[PBEsol] As1 Br1 Cu2 (P3m1, no. 156), [11-20] axis strained uniaxially by +1.5%: average strain perpendicular to the loading direction = -0.613 %
[PBE] KBiHf2S6 (P4/mmm) (remark: doubtful: the gap is so narrow that the bands may be inverted): hole effective mass (harmonic mean over directions) = 0.634 mₑ
[PBE] NdNiO3 (Pm-3m): mean atomic volume = 10.9 Å3/atom; vs expt.: NdNiO3 (Pnma): volume 11.03 Å³/atom (diffraction)
[PBEsol] Pb2ZrTiO6 (Pmm2), +1.6% biaxial strain in the (001) plane (remark: doubtful): electron band mass = 1.01 mₑ
[PBEsol] Pt3PdGeSi3 (Pm), -1.2% uniaxial strain along [010]: density of states within about 0.2 eV of the Fermi energy = 0.239 states/eV per atom, strain energy = 0.872 meV atom⁻¹, σ_uniaxial (tensile > 0) = -1.482 GPa
[PBEsol] O5 V1 W1 (I4mm, no. 107), lattice parameters set to GeWO5 values: density of states within about 0.2 eV of the Fermi energy = 0.303 states/eV per atom
[LDA] kesterite-type copper zinc tin selenide, [110] axis strained uniaxially by -2%: calculated band gap Eg = 0.00 eV; vs expt.: unstrained Cu2ZnSnSe4 (I-4): band gap 1.0 eV (direct)
[rigid-ion Morse (force field)] HT-clinoenstatite magnesium metasilicate, [010] axis strained uniaxially by +1%: mean atomic volume = 11.1 Å3/atom; vs expt.: unstrained MgSiO3 (Pbca): volume 10.41 Å³/atom (diffraction)
[SevenNet-0 (machine-learned potential)] GeSi2N4 (P21/m), +1% uniaxial strain along [001]: mean atomic volume = 11.3 Å3/atom
[LDA] ordered PbS0.25Se0.25Te0.5 (R3m, no. 160), +3% biaxial strain parallel to (0001), zero out-of-plane strain: electron band mass = 0.12 mₑ
[PBE] ordered Hf0.5Zr1.5Au3In3 (I-42m, no. 121), -2.4% biaxial strain parallel to (001), zero out-of-plane strain (remark: doubtful): strain energy = 18.89 meV atom⁻¹
[PET-OMAD-S (machine-learned potential)] ordered AlAs0.75Sb0.25 (R3m, no. 160), under biaxial strain of +2% in the (0001) plane: mean atomic volume = 25.1 Å3/atom
[PBEsol] tetragonal lead(II) titanate (P4mm, no. 99) (remark: doubtful): static relative permittivity = 77.8; vs expt.: static permittivity 200 (tetragonal perovskite, 298 K)
[PBEsol] HfTiN2 (P4/mmm), at 2 GPa: a-axis lattice constant = 3.088 Å, cell parameter along the c axis = 4.353 Å, calculated density = 10.18 g/cm^3, nearest-neighbor distance averaged over all atoms = 2.176 Å, shortest Hf nearest-neighbour distance = 2.176 Å, maximum first-shell Hf–neighbour separation r_max = 2.183 Å
[PBE+D3(BJ)] Mo3 Nb1 Se4 Te4 (P3m1, no. 156): mean atomic volume = 22.1 Å3/atom
[PBEsol] Mg3Zn5O8 (P3m1), -1% biaxial strain in the (11-20) plane: mean atomic volume = 11.8 Å3/atom
[PW91] Ag5 Cu1 Ge2 (Pmm2, no. 25): mean atomic volume = 17.4 Å3/atom
[PBE] Li2TaNbO6 (R3), +1% uniaxial strain along [0001]: hole effective mass (harmonic mean over directions) = 1.868 mₑ, strain energy = 0.621 meV atom⁻¹, σ_uniaxial (tensile > 0) = 1.867 GPa
[PBE+D3(BJ)] SrCuSnO4 (I4mm) (remark: doubtful): density of states within about 0.2 eV of the Fermi energy = 0.140 states/eV per atom
[revTPSS] Hf3 N4 Nb1 (R-3m, no. 166) (remark: doubtful: it includes the strain energy of another functional's geometry): formation energy = -1.67 eV/atom
[SCAN] beta-zirconium: density of states within about 0.2 eV of the Fermi energy = 1.676 states/eV per atom, average electron speed at the Fermi level = 4.058 10⁵ m/s
[PBEsol] Cu1 P1 Te2 (R-3m, no. 166): calculated density = 6.952 g/cm^3, nearest-neighbor distance averaged over all atoms = 2.735 Å, a-axis lattice constant = 3.895 Å, cell parameter along the c axis = 19.07 Å, average of the 6 shortest interatomic distances from the P site = 2.793 Å
[WC] ordered ZnSe0.5Te0.5 (R3m, no. 160): mean atomic volume = 25.8 Å3/atom
[PBE0] inverse Heusler Mn2CoAl, under biaxial strain of +0.8% in the (001) plane (remark: doubtful: the step to a band edge, which was taken from another method's bands, may not hold here): calculated band gap Eg = 0.49 eV